Calculated properties

1. GeO$_{4}$Sn$_{2}$ in P-1: r2SCAN+rVV10 volume 15.1 Å3/atom
2. Ag2HfGeO5 in P21/c: r2SCAN meta-GGA volume 14.1 Å3/atom
3. trirutile-type F$_{6}$Li$_{2}$Mo: r2SCAN+U+rVV10 volume 10.8 Å3/atom [experimental value: volume = 11.21 Å³/atom (diffraction)]
4. Co$_{2}$F$_{2}$MgO$_{10}$Si$_{4}$ in P-1: r2SCAN+U+rVV10 volume 11.8 Å3/atom
5. Mn2O(PO4) in P21/c: r2SCAN+U volume 11.5 Å3/atom
6. AlCoMn in Cmcm: r2SCAN meta-GGA volume 12.3 Å3/atom
7. Co$_{2}$FeNi in P-3m1: r2SCAN meta-GGA volume 11.1 Å3/atom
8. Ba$_{2}$CuNbO$_{6}$ in Fm-3m: HSE06 hybrid DFT volume 12.9 Å3/atom